{"formula": "AuBiSe2", "sg": "No. 166", "xc": "DFT (r2SCAN)", "volume [Å³ per atom]": 24.3}
{"formula": "zinc-blende CuCl", "sg": "No. 216", "xc": "PET-OMat-S (machine-learned potential)", "volume [Å³ per atom]": 19.7, "experimental value": "volume = 19.90 Å³/atom (diffraction)"}
{"formula": "Pb4C3Ge", "sg": "P-4m2", "case": "-3% biaxial strain in the (001) plane", "xc": "revPBE+D3(BJ)", "mean in-plane stress σ∥ (positive = tensile) [GPa]": -2.747}
{"formula": "Mg3ZnO4", "sg": "Cmmm", "xc": "DFT (PBEsol)", "ΔEf [eV atom⁻¹]": -2.47}
{"formula": "Ga4AlAsPSb3", "sg": "P1", "xc": "PET-MAD-S 1.6+D3(BJ) (machine-learned potential)", "energy difference ΔE with respect to the P1 arrangement having 80% dissimilar-atom pairs [meV/atom]": 4.153}
{"formula": "Pt3PdGeSi3", "sg": "No. 6", "case": "under uniaxial strain of +2% in the [010] direction", "xc": "PET-OMat-S (machine-learned potential)", "volume [Å³ per atom]": 15.7}
{"formula": "KLaSn2O6", "sg": "No. 123", "xc": "DFT (PBEsol)", "remark": "doubtful", "harmonic mean of the directional hole effective masses [mₑ]": 2.032, "GH [GPa]": 87.93, "aggregate Young's modulus Y (VRH) [GPa]": 222.3, "Poisson's ratio (Voigt–Reuss–Hill average)": 0.264, "aggregate compressional wave velocity VP [km/s]": 6.573, "aggregate shear-wave velocity VS [km/s]": 3.720}
{"formula": "Fe3NiB4", "sg": "No. 44", "case": "under biaxial strain of +1.2% in the (010) plane", "xc": "DFT (PBEsol)", "lattice constant a [Å]": 2.947, "cell parameter along the b axis [Å]": 2.877, "lattice constant c [Å]": 14.84, "crystallographic density Dx [g/cm^3]": 7.112, "mean nearest-neighbor separation [Å]": 1.960, "shortest bond length from Ni to its first coordination sphere [Å]": 2.121}
{"formula": "SrTl", "sg": "Pm-3m", "xc": "DFT (PBE)", "density of states within about 0.2 eV of the Fermi energy [states/eV per atom]": 0.611, "mean magnitude of the group velocity on the Fermi surface [10⁵ m/s]": 7.547, "orientationally averaged unscreened plasma frequency [eV]": 5.391, "directionally averaged resistivity–mean free path product [10⁻¹⁶ Ω m²]": 13.85}
{"formula": "AuBiNF", "sg": "No. 156", "xc": "PBE+D3(BJ)", "crystallographic density Dx [g/cm^3]": 9.745, "mean nearest-neighbor separation [Å]": 2.267, "lattice constant a [Å]": 3.522, "lattice constant c [Å]": 6.964, "mean N-site bond distance (CN = 4) [Å]": 2.138}
{"formula": "HgZnSe2", "sg": "P3m1", "xc": "PET-MAD-S 1.6 (machine-learned potential)", "GH [GPa]": 19.04, "aggregate Young's modulus Y (VRH) [GPa]": 50.91, "elastic tensor component C11 [GPa]": 74.16, "elastic tensor component C12 [GPa]": 39.82, "elastic tensor component C13 [GPa]": 34.87, "elastic tensor component C33 [GPa]": 103.8}
{"formula": "SrCu2Ga", "sg": "No. 166", "xc": "rSCAN", "calculated band gap Eg [eV]": 0.00}